Simulation summary

crystal, space group, system, observed, method, remark, result
orthorhombic TiWO5 (titanium tungsten oxide), Pmc2_1, "biaxial ε∥ = +1%, (001) plane", -, GGA-PBE, -, theoretical minimum direct band gap 2.243 eV
RbNiP3O9, R3, -, -, optB86b-vdW+U, -, magnetic moment 0.1 Bohr magnetons per atom
tetragonal Cu2GePSb, P4mm, cell parameters taken from Cu2GePAs, -, GGA-PBE, -, density of states within about 0.2 eV of the Fermi energy 0.323 states/eV per atom
fluorite-type NiSi2, -, under uniaxial strain of -1.6% in the [001] direction, -, DFT-LDA, -, lowest optical phonon frequency at Γ (imaginary shown as negative) 311.9 cm^-1
TiNb5N6, Cmmm, -, -, PET-OMAD-S (machine-learned potential), -, lowest optical phonon frequency at Γ (imaginary shown as negative) -252.5 cm^-1
orthorhombic TiSi2O6, C222, at 6 GPa, -, GGA-PBE, -, cell volume per atom 15 Å3/atom
monoclinic Ge2SSeTe2, C2/m, -, -, GGA-PBE, -, average distance from the Ge site to its 6 nearest neighbors 2.730 Å
MgZn2S2Se, P3m1, -, -, mBJ, -, hole effective mass (harmonic mean over directions) 0.522 m0
tetragonal Hg5S2Se3, I-4m2, -, -, PET-OMat-S (machine-learned potential), -, lowest optical phonon frequency at Γ (imaginary shown as negative) 21.10 cm^-1
tetragonal CaSnZr2O6 (calcium tin zirconium oxide), P4/mmm, -, -, r²SCAN, -, formation energy from the elements -2.9 eV/atom
rhombohedral Al2PAs, R3m, -, -, PBE+D3(BJ), -, hole effective mass (harmonic mean over directions) 0.275 m0
cubic Mn-Al compound Mn3Al, Fm-3m, -, -, GGA-PBEsol, not the ground state, theoretical energy band gap 0.0 eV
orthorhombic Zr-W compound ZrW, Cmmm, -, -, r²SCAN, -, cell volume per atom 18 Å3/atom
tetragonal SnGeSi6, P-42m, "+2.25% strain along [110], no Poisson relaxation", -, GW (G0W0@PBE), -, theoretical energy band gap 0.5 eV
trigonal Cd2Zn2S3Se, P3m1, "biaxial ε∥ = +1.5%, (0001) plane", -, r²SCAN+rVV10, -, total energy per atom referenced to zero strain 3.506 meV/atom; average in-plane stress (σxx + σyy)/2 (tensile > 0) 1.606 GPa
FeCoPtNi, Pmmm, +2% biaxial strain in the (001) plane, -, r²SCAN, -, density of states within about 0.2 eV of the Fermi energy 0.499 states/eV per atom; mean Fermi velocity ⟨vF⟩ 4.471 10⁵ m/s; spin polarization ratio near the Fermi energy -39.08 %; maximum spin magnetic moment on a single atom 3.179 Bohr magnetons
C14 ZrMn2, P63/mmc, no spin, -, GGA-PBE, -, density of states within about 0.4 eV of the Fermi energy 1.360 states/eV per atom
trigonal CdGe2Te3, P-3m1, -, -, GGA-PBE, -, formation energy from the elements -0.1 eV/atom
orthorhombic MgF2 (magnesium fluoride), Pbcn, -, MgF2 (P42/mnm): band gap = 12.2 eV, PBE0@PBE, -, theoretical energy band gap 10.1 eV
4H-ZnS, -, "initially P63mc, polymorph 2", "volume = 19.81 Å³/atom (4-layer polytype, diffraction)", GGA-PBEsol, -, cell volume per atom 19 Å3/atom
B2 NiGa, Pm-3m, -, -, r²SCAN, -, Poisson's ratio (Voigt–Reuss–Hill average) 0.369
orthorhombic TaNb5As2P4, Imm2, -, -, GGA-PBEsol, -, d_max from Nb to its first coordination shell 2.598 Å
Pb3PSb, P3m1, at 2 GPa, -, GGA-PBEsol, -, cell volume per atom 28 Å3/atom
cubic Ru3HgC (ruthenium mercury carbide), Pm-3m, "-3% strain along [110], no Poisson relaxation", -, GGA-PBE, -, theoretical energy band gap 0.0 eV